| Compound | Space group | System | Method | Remark | Result | expt. |
|---|---|---|---|---|---|---|
| Y4Ni3Pt | P4/mmm | - | DFT (r2SCAN) | - | formation energy -0.6 eV/atom | - |
| Au2HgSiS3Se | Cm | - | DFT (PBEsol) | - | onset of strong absorption (10 per μm) 1.883 eV; reflectance at 589 nm 38.72 %; refractive index at 589 nm 4.044; refractive index at 193 nm 1.879; extinction coefficient at 193 nm 1.815 | - |
| MoPt3 | Pmmn | - | hybrid DFT (HSE06) | - | computed band gap 0.0 eV | - |
| Hf2SnS5Se | P3m1 | +1.5% biaxial strain in the (0001) plane | r2SCAN+D3(BJ) | - | hole mass (harmonic mean over directions) 0.350 m_e; energy relative to the unstrained cell 5.135 meV/atom; mean in-plane stress, positive in tension 2.420 GPa | - |
| Gd2NiAl4Si2 | I4/mmm | - | PET-OMat-S (machine-learned potential) | - | volume 18 Å³/atom | - |
| Nb2MoGe2 | P4/mbm | - | DFT (PBEsol) | - | formation energy -0.4 eV/atom | - |
| Ca2MnS3 | C2/m | at 2 GPa | DFT (PBEsol) | - | longest distance from Ca to its first shell of neighbours 2.763 Å; change in volume -2.731 % | - |
| iron selenide | P63/mmc | - | MACE-MPA-0 (machine-learned potential) | - | volume 16 Å³/atom | volume 17.06 Å³/atom (diffraction) |
| CaAgO2 | P4/mmm | - | DFT (PBEsol) | - | formation energy -1.6 eV/atom | - |
| Ge3Sn2SeTe4 | Imm2 | ε_biax = +3% in the (001) plane | hybrid DFT (HSE06) | - | computed band gap 0.4 eV | - |
| NaAu5Zn | I-4m2 | - | DFT (r2SCAN) | doubtful: the k-mesh, or the interpolation on it, may be too coarse | density of states within about 0.2 eV of the Fermi level 0.193 states/eV per atom | - |
| lanthanum bismuthide | P4/mmm | at 1.5 GPa | DFT (r2SCAN) | - | lattice constant a 4.259 Å; lattice constant c 3.481 Å; density 9.150 g/cm³; mean distance to the nearest neighbour 3.478 Å; shortest distance from Bi to its first shell of neighbours 3.478 Å; longest distance from Bi to its first shell of neighbours 3.481 Å | - |